Formula, Symmetry, Functional, Volume [Å³ per atom], lab value
Mg2ZrIn4, I4/mmm, DFT (r2SCAN), 24.1, -
BeAu2SiTe4, I-4, HSE06+D3, 26.0, -
Pb3GeO5, P21, DFT-PBEsol, 16.7, volume = 16.69 Å³/atom (diffraction)
TiO, "Fm-3m, cubic", DFT (r2SCAN), 9.9, volume = 9.89 Å³/atom (diffraction)
MgHfN2, I41/amd, DFT (r2SCAN), 11.1, -
GeSiO3, R-3, HSE06+D3, 12.3, -
CdGeAsP, "I212121, orthorhombic", DFT (r2SCAN), 23.8, -
PtTiO3, "P-1, triclinic", r²SCAN+U, 12.1, -
SrLa2Ga6, "P6/mmm, hexagonal", DFT (r2SCAN), 24.4, -
CsTbS2, "P63/mmc, hexagonal", DFT (r2SCAN), 29.3, -
TaMo3, "Fm-3m, cubic", DFT (r2SCAN), 16.1, -
CaTi3O7, "Pnma, orthorhombic", DFT (r2SCAN), 13.3, -
Dy(CN2)F, "Cmcm, orthorhombic", r²SCAN+rVV10, 11.5, -
Hf3P, "P42/n, tetragonal", DFT (r2SCAN), 18.9, -
In3Se2, R-3m, r²SCAN+rVV10, 28.6, -
Hf4NiIr, I422, DFT (r2SCAN), 18.8, -
wolframite InTaO4, -, DFT (r2SCAN), 12.1, volume = 11.98 Å³/atom (diffraction)
Zr3S, "Cmcm, orthorhombic", DFT (r2SCAN), 19.6, -
Ga3BN4, "Pmn21, orthorhombic", DFT (r2SCAN), 9.8, -
Sc5O7, C2/m, DFT-PBEsol, 10.8, -
Cs2SrP2O7, "C2/c, monoclinic", r²SCAN+rVV10, 17.0, volume = 17.33 Å³/atom (diffraction)
CdAs2, "P-3m1, trigonal", r²SCAN+D4, 21.6, -
SiPN3, "P21, monoclinic", DFT (r2SCAN), 11.2, -
LuZrSb, "I4/mmm, tetragonal", DFT (r2SCAN), 24.4, -